Simulation summary

| crystal | symmetry | case | method | remark | ionization energy [eV] | measured |
|---|---|---|---|---|---|---|
| orthorhombic germanium monosulfide | - | atomically thin sheet, 2L | HSE06@PBE | - | 5.20 | GeS (orthorhombic (GeS-type, Pnma)): ionisation energy = 5.7 eV (photoemission) |
| 3R-molybdenum disulfide | - | atomically thin sheet, 2L | r²SCAN+rVV10 | doubtful | 5.54 | MoS2 (2H monolayer, P63/mmc): ionisation energy = 6.02 eV (monolayer, UPS) |
| zincblende tin carbide | - | (110) slab, H-passivated thin film, t = 7.1 Å | r2SCAN meta-GGA | - | 4.71 | - |
| orthorhombic antimony selenide | Pnma | atomically thin sheet, 2L | TPSS | - | 5.07 | Sb2Se3 (orthorhombic, Pbnm setting, Pnma): ionisation energy = 5.13 eV ((100) face, XPS valence band edge and secondary electron cut-off) |
| stranskiite (CuZn2As2O8) | - | (001) slab, slab thickness = 6.3 Å | PBEsol0 | - | 9.45 | - |
| trigonal Sn2SiGe3 | P3m1 | (11-20) slab, H-passivated thin film, t = 4.2 Å | DFT (PBE) | - | 4.98 | - |
| HfZrS4 | P2/m | sheet, 2 layers | vdW-DF-cx | - | 6.28 | - |
| β-silver telluride | P21/c | (001) slab, slab thickness = 3.9 Å | r²SCAN+D3(BJ) | - | 4.07 | - |